Simulation summary

Al3AsSb2 [P3m1], neutral Al-on-Sb antisite (site 1 of 4), 48-atom cell, from the pure elements / r²SCAN (remark: doubtful: it includes the strain energy of another functional's geometry) / formation energy: 2.40 eV
Hf2TiSnS4Se4 [No. 8] / PBE+D3(BJ) / formation energy per atom: -1.13 eV atom⁻¹
rocksalt zinc monoxide(110) surface [No. 225], 4.5-Å-thick slab / GGA-PBE (remark: doubtful: it includes the strain energy of another functional's geometry) / surface energy: 1.48 J/m²
Mg14HfSn [Amm2], neutral Mg vacancy (site 7 of 7), 32-atom cell / GGA-PBE / D(E) averaged from about 0.4 eV below to about 0.4 eV above EF: 0.494 states/eV per atom
PbSbAsO6 [No. 149] / HSE / calculated VBM–CBM gap: 3.20 eV
Cu8O2SeS [No. 216] / MACE-MPA-0 (machine-learned potential) (remark: doubtful: the cell and its end members may not have kept one structure) / energy relative to the composition-weighted average of Cu4OS and Cu4OSe in their P-43m forms: 3.661 meV atom⁻¹
Pt2Pd2Se4Te3S, sheet / GGA-PBE / formation energy per atom: -0.26 eV atom⁻¹
ordered In0.6Ga0.4As(010) surface [No. 8], 4.2-Å-thick slab / GGA-PBE / mean nearest-neighbour (NN) spacing: 2.517 Å / geometric slab thickness excluding atomic radii: 3.130 Å / minimum interatomic distance: 2.431 Å
CaPd2As2, film, in (100) orientation,, roughly 9 angstroms thick, using the ordered phase's crystallographic axes, outermost arsenic atoms replaced by germanium / r²SCAN / WF: 4.14 eV
PtNiSiGe [No. 99] / GGA-PBEsol / energy relative to the composition-weighted average of PtNiSi2 and PtNiGe2 in their P4mm forms: 12.52 meV atom⁻¹
gallium monophosphide(110) surface, 7.8-Å-thick slab / GGA-PBE / valence band maximum below the vacuum level: 5.38 eV; vs expt.: ionisation energy = 6.01 eV ((110) face)
Fe2CoPd [P4/mmm], (110) surface, 7.8 Å film / LDA / WF: 4.76 eV
rocksalt rubidium chloride, neutral Cl self-interstitial (Cl_{i}), rubidium-rich, 32 atoms/cell / AM05 (remark: doubtful: it includes the strain energy of another functional's geometry) / formation energy: 5.81 eV
ordered Ga0.4Al0.6P0.4As0.6(100) surface [No. 44], 5.9-Å-thick slab / TPSS / valence band maximum below the vacuum level: 5.27 eV
B2 CoGa, Cu dopant on a Ga site (CuGa), 1/16 substitution / r²SCAN+rVV10 (remark: doubtful: it includes the strain energy of another functional's geometry) / substitution energy E_sub: 0.60 eV
α-Na2MgPb / PET-OMAD-S (machine-learned potential) / cell volume per atom: 28.3 Å^3/atom; vs expt.: volume = 28.75 Å³/atom (293 K, diffraction)
tin(II) oxide, neutral Sn vacancy (VSn) in a sheet, 36-atom supercell / PW91 (remark: doubtful) / WF: 4.91 eV
SnSi4C3Ge2 [No. 8], neutral C vacancy (VC) (site 1 of 3), 30-atom supercell / GGA-PBE / D(E) averaged from about 0.4 eV below to about 0.4 eV above EF: 0.199 states/eV per atom
potassium trichlorocadmate [No. 221], neutral Cd vacancy (VCd), 40-atom simulation cell, with respect to the elemental phases / GGA-PBE (remark: doubtful: it includes the strain energy of another functional's geometry) / formation energy: 4.36 eV
FePd [R-3m], (11-20) surface, 6.7 Å film / GGA-PBEsol / magnetic moment per atom: 1.66 Bohr magnetons per atom
Fe2AlB2 [Cmmm] / GGA-PBEsol / cell volume per atom: 8.9 Å^3/atom; vs expt.: volume = 9.28 Å³/atom (diffraction)
GaBAs2(11-20) surface [No. 156], 5.6-Å-thick slab / PET-OMat-S (machine-learned potential) / surface energy: 0.39 J/m²
ordered W0.8Mo0.2(0001) surface [No. 166], 13.7-Å-thick slab / PET-OMat-S (machine-learned potential) / surface energy: 3.59 J/m²
ordered Si1.5Ge1.5N4 [No. 6], neutral N vacancy (VN) (site 5 of 8), 28-atom simulation cell, with respect to the elemental phases / GGA-PBE (remark: doubtful: it includes the strain energy of another functional's geometry) / formation energy: 2.17 eV
CoPdAs [Pnma] / GGA-PBE / calculated VBM–CBM gap: 0.00 eV
Hf2ZrSe2S4, two-dimensional (2D) nanosheet / PET-OMAD-S (machine-learned potential) / mixing enthalpy ΔH_mix with respect to Hf2ZrSe6 and Hf2ZrS6 in the same 2D structure: -1.805 meV atom⁻¹
ZrPtSi2 [No. 51] / WC / D(E) averaged from about 0.4 eV below to about 0.4 eV above EF: 0.519 states/eV per atom
gold(111) surface, 11.7-Å-thick slab / LDA / surface energy: 1.14 J/m²; vs expt.: Au (Fm-3m): mean surface energy = 1.41 J/m² (near melting point)
ordered Ga0.5Al0.5P(110) surface [No. 122], 5.8-Å-thick slab / GGA-PBEsol / surface energy: 1.00 J/m²
InAl2P3(100) surface [No. 36], 6.0-Å-thick slab / PBE+D3(BJ) / E_vac − E_CBM: 4.48 eV
AgCrTe2 [No. 160], neutral Te antisite on the Cr site (TeCr), 28-atom supercell / GGA-PBE / average outward relaxation of the first-neighbor shell around the defect: 0.190 Å / largest atomic shift in the host crystal: 0.368 Å
WGeSi, film, in (010) orientation,, ~8 Å slab cut parallel to the {001} planes of the tetragonal parent structure / r²SCAN / calculated VBM–CBM gap: 0.00 eV